Simulation summary

With r2SCAN-L, we obtain for CdI6RhTl in P312 an E_f of -0.67 eV atom⁻¹.

With r2SCAN meta-GGA, we obtain for indium bismuthide (InBi) in P4/nmm a volume of 31.5 Å³/atom. In experiments on it, the volume is 29.88 Å³/atom (diffraction).

Calculations on Cu4RhTa in F-43m with TM yield a volume of 12.5 Å³/atom.

Calculations on Pb3SnO6 in R-3 with MACE-MPA-0+D3(BJ) (machine-learned potential) yield an E_f of -1.39 eV atom⁻¹.

With r2SCAN meta-GGA, we obtain for Ta5V in Cmmm (+0.75% (010) biaxial strain) a near-Fermi-level density of states (DOS, window half-width ≈ 0.2 eV) of 1.382 states/eV per atom, an E(ε) − E(0) of 1.560 meV atom⁻¹ and an average in-plane stress (tensile positive) of 1.833 GPa.

With r2SCAN meta-GGA, we obtain for CaMgTe2 in P4/mmm a m_h* (harmonic average over directions) of 0.306 m0.

With r2SCAN+rVV10, we obtain for MgSnGe2O6 in R3 (remark: without LO-TO splitting) a highest-frequency Γ mode without LO–TO splitting of 682 cm-1.

With SevenNet-l3i5 (machine-learned potential), we obtain for LaAg2Al2 in I4/mmm an E_f of -0.39 eV atom⁻¹.

With HSE06 hybrid DFT, we obtain for ZnCdSn2P3As in P1 (+2% biaxial strain in the (001) plane) a calculated band-gap energy of 0.97 eV.

With MACE-MPA-0 (machine-learned potential), we obtain for Ba2GaO6Ta in Fm-3m a bulk modulus B_0 of 146 GPa.

With DFT (PBEsol), we obtain for Br4Cl2HfTl2 in C2/m a volume of 29.9 Å³/atom.

With r2SCAN meta-GGA, we obtain for ordered Mg0.5Cd0.5Se in Cm (external pressure of 1 GPa) (remark: without LO-TO splitting) a highest-frequency Γ mode without LO–TO splitting of 300 cm-1.

With PET-OMAD-S (machine-learned potential), we obtain for HgCd2STe2 in Cm a lowest Γ-point phonon frequency excluding acoustic modes (imaginary reported as negative) of 22.73 cm-1.

With DFT (PBEsol), we obtain for Nb3VCN2 in Immm a volume of 11.3 Å³/atom.

With r2SCAN meta-GGA, we obtain for AlTi2W in P4/mmm a volume of 16.1 Å³/atom.

With HSEsol, we obtain for rhodium diarsenide (RhAs2) in P21/c a calculated band-gap energy of 0.72 eV. In experiments on RhAs2 (P21/c), the optical gap is 1.15 eV (powder, 298 K, diffuse reflectance).

Calculations on KAlH2 in Cmcm with HSE06 hybrid DFT yield an E_f of -0.22 eV atom⁻¹.

Calculations on AlS6ScY2 in R3 with TM yield a calculated band-gap energy of 2.03 eV.

Calculations on ordered In0.25Ga0.25Al0.5N in R-3m (-3% axial strain in the [0001] direction) with r2SCAN meta-GGA yield an E(ε) − E(0) of 15.27 meV atom⁻¹ and a uniaxial stress (tension positive) of -16.55 GPa.

With r2SCAN+SOC, we obtain for NbCr3C4 in Pm-3m a near-Fermi-level density of states (DOS, window half-width ≈ 0.4 eV) of 0.549 states/eV per atom, a highest spin moment of any atom of 2.427 Bohr magnetons and a largest magnitude of the atomic orbital moment μ_L of 0.029 Bohr magnetons.

Calculations on wurtzite indium(III) phosphide in P63mc ([11-20]–[0001] shear strain: +1.5%) with Vashishta (force field) yield an E(ε) − E(0) of 0.542 meV atom⁻¹ and a shearing stress (τ) of 0.434 GPa.

With DFT (PBEsol), we obtain for AlCu2Pt2 in I4/mmm a volume of 13.2 Å³/atom.

Calculations on cadmium cyanamide (CdCN2) in R-3m (-0.75% axial strain in the [11-20] direction) with r2SCAN meta-GGA yield a volume of 13.2 Å³/atom. Experimentally, unstrained CdCN2 (R-3m) has a volume of 13.10 Å³/atom (diffraction).

With DFT-LDA, we obtain for calcium metagermanate (CaGeO3) in R-3 a volume of 11.3 Å³/atom. When CaGeO3 (Pnma) is measured, the volume is 10.32 Å³/atom (diffraction).

Calculations on Cd3Se7Zn4 in R3m (+2% (0001) biaxial strain) with MACE-MPA-0+D3(BJ) (machine-learned potential) yield an E(ε) − E(0) of 5.849 meV atom⁻¹ and an average in-plane stress (tensile positive) of 1.807 GPa.

With rVV10, we obtain for Pd2PtSe6 in R-3 a volume of 21.3 Å³/atom.

With DFT (PBEsol), we obtain for CGaMo2 MAX phase (+1% (0001) biaxial strain) a lowest Γ-point phonon frequency excluding acoustic modes (imaginary reported as negative) of 81.98 cm-1.

With DFT (PBEsol), we obtain for Ga5NP4 in I-4 (on the lattice of Al5NP4) a calculated band-gap energy of 1.42 eV.

Calculations on Ba2GaPd3 in Pmm2 with HSE06 hybrid DFT yield a θ_D from the mean sound velocity of 171.4 K.

With optB86b-vdW, we obtain for ThCr2Si2-type As2BaRh2 a volume of 21.1 Å³/atom.

With SevenNet-0 (machine-learned potential), we obtain for MgLu2SnO6 in R-3 a bulk modulus B_0 of 105 GPa.

Calculations on GaLi2 in Cmcm (-1% axial strain in the [010] direction) with r2SCAN meta-GGA (remark: without LO-TO splitting) yield a highest-frequency Γ mode without LO–TO splitting of 425 cm-1.